First-principles data

compound  space group  case  functional  remark  result  experiment
Ti<sub>4</sub>C<sub>3</sub>Ge  P6<sub>3</sub>/mmc  -  GGA-PBEsol  -  K<sub>0</sub> 203 GPa  -
Co<sub>2</sub>InAg<sub>3</sub>Cu<sub>4</sub>  Amm2  -  GGA-PBEsol  -  ρ 9.833 g/cm³; average nearest-neighbor distance 2.537 Å; a 4.004 Å; unit-cell edge length b 4.003 Å; cell length c 17.08 Å; average distance between Ag and its 12 nearest neighbours 2.819 Å  -
ordered Ag<sub>4</sub>Al<sub>0.5</sub>Ga<sub>2.5</sub>  Pm  -  BEEF-vdW  -  calculated E<sub>g</sub> 0.00 eV  -
Li2RaGeSe4  I-42m  -  r²SCAN  -  calculated E<sub>g</sub> 1.87 eV  -
Ba3RhC3N3  P63/m  B substituting for C, 1 in 12  r²SCAN  -  a 9.278 Å; cell length c 5.821 Å; average distance from the dopant atom to the nearest neighboring atom 1.319 Å; per-atom volume change ΔV/V<sub>0</sub> 0.516 %  -
SrRh<sub>6</sub>As<sub>4</sub>  P-6m2  substitutional Sb impurity at the As site (9-fold site), substitution level 1/12  r2SCAN+SOC  doubtful: it includes the strain energy of another functional's geometry  substitution energy 0.38 eV  -
Ti<sub>2</sub>Al<sub>3</sub>  -  (100) thin film, parent-cubic {110} orientation, thickness of about 8 Å, with replacement of the outermost aluminum by germanium  DFT-LDA  -  electronic density of states near the Fermi level (within about 0.2 eV) 0.810 states/eV per atom  -
TiNb<sub>2</sub>Ge<sub>6</sub>  C222  (001) facet, 20.3 Å slab  HISS  -  calculated E<sub>g</sub> 0.00 eV  -
AgIn4  I4/m  -  GGA-PBEsol  -  volume per atom 23.3 Å³/atom  -
NbMoAlC  P6<sub>3</sub>mc  substitutional vanadium impurity at the Mo site, substitution level 1/8  GGA-PBEsol  -  substitution energy -0.67 eV  -
BaScO<sub>3</sub>  Pm-3m  -  HISS  -  electronic density of states near the Fermi level (within about 0.4 eV) 0.782 states/eV per atom  -
TaIrSi  Pnma  -  HSE  -  electronic density of states near the Fermi level (within about 0.4 eV) 0.178 states/eV per atom  -
ordered In<sub>0.8</sub>Al<sub>0.2</sub>As  I-4  (100) facet, 9.5 Å slab  r²SCAN  -  calculated minimum direct energy gap 1.170 eV  -
MgSn3O4  C2/m  sheet, 2 layers  r²SCAN  -  hole effective mass (harmonic mean over directions) 1.072 m₀  -
Y<sub>3</sub>ZnGa<sub>2</sub>  -  (110) thin film, about 10 Å thick, with aluminum in place of the outermost gallium  r²SCAN  -  calculated E<sub>g</sub> 0.00 eV  -
Hf5SSe8Te  Cm  -  HSE06+D3  -  mean interlayer spacing ⟨d⟩ 6.420 Å  -
LaNiGeN  P4/nmm  neutral Ni-on-Ge antisite, 32-atom cell, from the pure elements  SevenNet-l3i5 (machine-learned potential)  -  ΔE<sub>f</sub> 1.61 eV  -
FeCo<sub>3</sub>  R-3m  (11-20) facet, 3.7 Å slab  GGA-PBEsol  doubtful  DOS spin polarization near E<sub>F</sub> -72.87 %  -
ScGeSb  P4/nmm  -  r²SCAN  -  volume per atom 21.5 Å³/atom  -
ordered In<sub>0.875</sub>Ga<sub>0.125</sub>P<sub>0.875</sub>Sb<sub>0.125</sub>  Cm  neutral Ga antisite on the In site (site 4 of 7), 32-atom supercell, referenced to the pure elements  GGA-PBEsol  -  ΔE<sub>f</sub> -0.43 eV  -
Pt<sub>5</sub>PdSe<sub>12</sub>  C2/m  neutral native Pt interstitial, 36-atom supercell, referenced to the pure elements  DFT-LDA  doubtful: it includes the strain energy of another functional's geometry  ΔE<sub>f</sub> 1.14 eV  -
UNI  P4/nmm  2D sheet, 1-layer-thick film  r2SCAN+D3(BJ)  -  ΔH<sub>f</sub> -1.70 eV per atom  -
ordered Mg<sub>0.2</sub>Hg<sub>0.8</sub>S<sub>0.2</sub>Te<sub>0.8</sub>  I-4m2  -  PBEsol+D3  doubtful: it includes the strain energy of another functional's geometry  ΔH<sub>f</sub> -0.19 eV per atom  -
Hf<sub>3</sub>Zr<sub>4</sub>N<sub>7</sub>  R3  substitutional Se impurity at the N site (site 2 of 3), substitution level 1/14  GGA-PBEsol  -  electronic density of states near the Fermi level (within about 0.4 eV) 0.344 states/eV per atom  -
PdTeSe  P2<sub>1</sub>/m  neutral native Se interstitial, 48-atom supercell  GGA-PBEsol  -  maximum displacement of a host atom from its unrelaxed position 2.051 Å  -
MoRu<sub>4</sub>Al<sub>3</sub>  I4/mmm  substitutional Ir impurity at the Ru site, substitution level 1/16  r²SCAN  -  a 4.260 Å; cell length c 12.04 Å; avg. dopant–NN distance (8 neighbors) 2.627 Å; per-atom volume change ΔV/V<sub>0</sub> 0.103 %  -
Al7As4Sb3  Imm2  -  HSE  -  calculated maximum bandgap in the neighbourhood of the Fermi energy 1.415 eV; calculated energy gap between occupied and unoccupied states 1.415 eV  Al7As4Sb3 (alloy, F-43m): band gap = 1.64 eV (film, photocurrent spectrum)
Au2AgZn  R-3m  -  HISS  -  electronic density of states near the Fermi level (within about 0.2 eV) 0.241 states/eV per atom; average band velocity magnitude at E<sub>F</sub> 12.48 10⁵ m/s  -
YAuCuSi<sub>2</sub>  I-4m2  (100) facet, 8.1 Å slab  HSEsol  doubtful: it includes the strain energy of another functional's geometry  E<sub>surf</sub> 1.70 J/m^2  -
ScRhPt₂  P4/mmm  -  rev-vdW-DF2  -  electronic density of states near the Fermi level (within about 0.4 eV) 0.796 states/eV per atom  -
MnBiO4  Cmmm  (010) surface, 13.5 Å film  r²SCAN  -  E<sub>surf</sub> 0.73 J/m^2  -
NaLiTe  P4/nmm  (100) surface, 13.4 Å film  WC  doubtful: it includes the strain energy of another functional's geometry  E<sub>surf</sub> 0.42 J/m^2  -